First-principles data

tetragonal GaCuMg2Se4 (space group I-42m) | DFT (PBEsol) | theoretical smallest direct gap 0.953 eV
monoclinic CdN6 (space group C2), P = 5 GPa | rVV10 | theoretical smallest direct gap 1.688 eV
trigonal Al2B2P3As (space group P3m1) | HSE06 hybrid DFT | volume 16.3 Å³ per atom
cubic AlIrFeHf (space group F-43m), keeping the HfFeIrIn lattice | revTPSS | theoretical smallest direct gap 0.250 eV
cubic SrCaSi (space group F-43m) | DFT (PBEsol) | lowest optical phonon at the zone centre (negative if imaginary) 155.6 cm⁻¹ | mean lattice thermal conductivity at 300 K 4.948 W/(m K) | mean lattice thermal conductivity at 300 K with a single isotope of each element 4.977 W/(m K)
rhombohedral In2SbAlAs4 (space group R3m) | DFT-LDA (remark: doubtful: it includes the strain energy of another functional's geometry) | energy of formation -0.04 eV per atom
orthorhombic CuKS (space group Pnma) | rev-vdW-DF2 | theoretical band gap 1.73 eV
Cu4Sn (space group I4/m), +1.6% biaxial strain in the (001) plane | PET-MAD-S 1.6 (machine-learned potential) | energy relative to the unstrained cell 0.766 meV/atom | mean in-plane stress, positive in tension 0.374 GPa
rhombohedral YCsSeTe (space group R3m) | r²SCAN+D3(BJ)-ATM+SOC | hole mass (harmonic mean over directions) 0.395 m_e
cubic Al2CoFe (space group Fm-3m), P = 5 GPa | PET-OMAD-S (machine-learned potential) (remark: without LO-TO splitting) | top optical phonon 379 cm⁻¹
hexagonal Cu4LaBa (space group P6/mmm) | AM05 | energy of formation -0.01 eV per atom
InGaAl2N4 (space group P-42m) | DFT (PBEsol) | theoretical band gap 1.90 eV
Hf2TiV6Mn3 (space group Immm) | AM05 | density of states within about 0.4 eV of the Fermi level 1.056 states/eV per atom
tetragonal Al3CuNi4 (space group P4/mmm) | DFT (PBEsol) | bulk modulus 179 GPa
orthorhombic PdY (space group Cmcm), uniaxial [010] strain of +2.4% | HSE06 hybrid DFT (remark: without LO-TO splitting) | top optical phonon 159 cm⁻¹
orthorhombic GaInTe3 (space group Cmc21) | HSE06+D3(BJ) | theoretical band gap 1.08 eV
trigonal In2Ga4PBi5 (space group P3m1) | DFT (PBEsol) | shear modulus (Hill average) 19.17 GPa | Young's modulus (Hill average) 50.10 GPa | elastic constant C11 68.99 GPa | elastic constant C12 33.35 GPa | elastic constant C13 24.27 GPa | elastic constant C33 87.28 GPa
Zr2CrN (space group R-3m) | optB86b-vdW+SOC | net moment 0.81 μB per atom
tetragonal Ta2Se (space group P4/nmm), uniaxial [100] strain of +1.6% | optB88-vdW | volume 19.5 Å³ per atom [experimental value: unstrained Ta2Se (P4/nmm): volume = 18.67 Å³/atom (diffraction)]
BiTeF (space group R-3m) | r2SCAN meta-GGA | mean electron mass 0.16 electron masses
RbBa2SbO (space group P4/mmm), on the lattice of KBa2SbO | HSE06 hybrid DFT | mean distance to the nearest neighbour 2.888 Å | mean distance from the Rb site to its 2 nearest neighbours 2.636 Å
tetragonal Nb2BiKO6 (space group P4mm) | HSE06 hybrid DFT (remark: without LO-TO splitting) | top optical phonon 612 cm⁻¹
Cu2Sb-type MnAlGe (space group P4/nmm), -2% biaxial strain in the (110) plane | DFT-LDA | net moment 0.57 μB per atom [experimental value: unstrained MnAlGe (Cu2Sb type, P4/nmm): saturation moment per atom = 0.567 μB]
NaInAs2O7 (space group C2) | r2SCAN meta-GGA | density 4.543 g/cm³ | mean distance to the nearest neighbour 1.773 Å | lattice constant a 6.986 Å | lattice constant b 8.843 Å | lattice constant c 4.829 Å | β of the conventional cell 101.6 °